Simulation summary

formula  symmetry  case  method  remark  result  experiment
NaBC  P6_3/mmc  +3% biaxial strain in the (0001) plane  r2SCAN+D3(BJ)-ATM  -  lowest optical phonon at the zone centre (negative if imaginary) 162.6 cm⁻¹; mean electronic relative permittivity 8.036; long-wavelength refractive index (mean over directions) 2.835  -
Heusler VFe2Ga  -  -  MACE-MPA-0 (machine-learned potential)  -  lowest optical phonon at the zone centre (negative if imaginary) 227.5 cm⁻¹  -
ScWO4  Cmmm  -  MACE-MPA-0 (machine-learned potential)  doubtful: it relaxed to a cell whose proportions differ from the given one's by over 8%  lowest optical phonon at the zone centre (negative if imaginary) 126.9 cm⁻¹  -
LaCu2Sn3  P6/mmm  -  HSE06  -  lowest optical phonon at the zone centre (negative if imaginary) -35.24 cm⁻¹  -
Sr2SnTe3Se  Ama2  -  HSE06  -  lowest optical phonon at the zone centre (negative if imaginary) 32.11 cm⁻¹  -
FeCu4S4  I-42m  +3% uniaxial strain along [001], other dimensions held  MACE-MPA-0 (machine-learned potential)  -  lowest optical phonon at the zone centre (negative if imaginary) 86.06 cm⁻¹  -
MgZn2P2  P-3m1  -  r2SCAN  -  lowest optical phonon at the zone centre (negative if imaginary) 98.81 cm⁻¹  -
CuScGeS4  I-4  -  PBEsol  -  lowest optical phonon at the zone centre (negative if imaginary) 70.86 cm⁻¹; mean electronic relative permittivity 7.599; long-wavelength refractive index (mean over directions) 2.757  -
Hf3S3Se2Te  P3m1  +0.75% biaxial strain in the (0001) plane  r2SCAN+D3(BJ)  -  lowest optical phonon at the zone centre (negative if imaginary) 17.49 cm⁻¹  -
Pb3SnSe4  R-3m  -  BEEF-vdW  -  lowest optical phonon at the zone centre (negative if imaginary) -29.98 cm⁻¹  -
YGaH6  R-3m  +1% biaxial strain in the (0001) plane  PBEsol  -  lowest optical phonon at the zone centre (negative if imaginary) 117.9 cm⁻¹  -
TiV2MoO6  R3  +2.4% biaxial strain in the (11-20) plane, other dimensions held  PET-OMat-S (machine-learned potential)  -  lowest optical phonon at the zone centre (negative if imaginary) 177.3 cm⁻¹  -
SnGe2SiS8  P-4  on the lattice of SnGe2SiSe8  r2SCAN  -  lowest optical phonon at the zone centre (negative if imaginary) 49.75 cm⁻¹  -
stannite Cu2HgSnTe4  -  -  LDA  -  lowest optical phonon at the zone centre (negative if imaginary) 39.25 cm⁻¹  -
beryllium telluride (BeTe)  P4_2/mnm  -  r2SCAN  -  lowest optical phonon at the zone centre (negative if imaginary) 24.37 cm⁻¹; mean electronic relative permittivity 6.526; long-wavelength refractive index (mean over directions) 2.555; birefringence (extraordinary less ordinary index) -0.050  BeTe (F-43m): electronic permittivity 6.9, refractive index 2.65 (at 589 nm)
AgYTe2  R3m  -  HSE06  -  lowest optical phonon at the zone centre (negative if imaginary) 19.21 cm⁻¹  -
CrGe  P213  +1.5% biaxial strain in the (001) plane, other dimensions held  MACE-MPA-0 (machine-learned potential)  -  lowest optical phonon at the zone centre (negative if imaginary) 103.4 cm⁻¹  -
Ga3AlPAs3  R3m  -1.2% biaxial strain in the (11-20) plane  HSE06  -  lowest optical phonon at the zone centre (negative if imaginary) 53.29 cm⁻¹  -
silver hexafluoroantimonate (AgSbF6)  R-3  at 6 GPa  PBEsol+D3(BJ)  -  lowest optical phonon at the zone centre (negative if imaginary) 53.71 cm⁻¹  -
LiScRhSb  F-43m  -  PBEsol  -  lowest optical phonon at the zone centre (negative if imaginary) 161.7 cm⁻¹; mean electronic relative permittivity 17.78; long-wavelength refractive index (mean over directions) 4.216; birefringence (extraordinary less ordinary index) 0.000  -
HfSSe  P3m1  at 8 GPa  r2SCAN+D3(BJ)  -  lowest optical phonon at the zone centre (negative if imaginary) 28.35 cm⁻¹  -
ordered Cd0.4Zn0.6Se0.6Te0.2S0.2  Cm  -  PBEsol  -  lowest optical phonon at the zone centre (negative if imaginary) 36.18 cm⁻¹  -
ordered CdBeS1.5Se0.5  R3m  -1.5% uniaxial strain along [1-100]  r2SCAN  -  lowest optical phonon at the zone centre (negative if imaginary) 31.15 cm⁻¹; mean electronic relative permittivity 5.474; long-wavelength refractive index (mean over directions) 2.340  -
Sr4Zn  Pm-3m  on the lattice of Sr4Ag  PET-OMat-S (machine-learned potential)  -  lowest optical phonon at the zone centre (negative if imaginary) 32.06 cm⁻¹  -
K2CdGeCl6  R3  -  PET-OMat-S (machine-learned potential)  -  lowest optical phonon at the zone centre (negative if imaginary) 28.63 cm⁻¹  -
NbRh2Hg  I4/mmm  +1% biaxial strain in the (001) plane  PBEsol  -  lowest optical phonon at the zone centre (negative if imaginary) 99.54 cm⁻¹  -
Sc2InS  R-3m  -  HSE06  -  lowest optical phonon at the zone centre (negative if imaginary) 104.9 cm⁻¹  -
zirconium tetrachloride (ZrCl4)  I-42m  at 8 GPa  SevenNet-l3i5+D3(BJ) (machine-learned potential)  -  lowest optical phonon at the zone centre (negative if imaginary) 90.03 cm⁻¹  -
TiPdSn  F-43m  on the lattice of HfPdSn  PBEsol  -  lowest optical phonon at the zone centre (negative if imaginary) 166.9 cm⁻¹  -
AgAu2PSe4  I222  at 1.5 GPa  PET-OMat-S (machine-learned potential)  -  lowest optical phonon at the zone centre (negative if imaginary) -39.99 cm⁻¹  -
In2AsPSe6Te2  P1  -  PET-OMat-S (machine-learned potential)  -  lowest optical phonon at the zone centre (negative if imaginary) 31.09 cm⁻¹  -
Cd7Sn  Fm-3m  -  PBEsol  -  lowest optical phonon at the zone centre (negative if imaginary) 39.74 cm⁻¹  -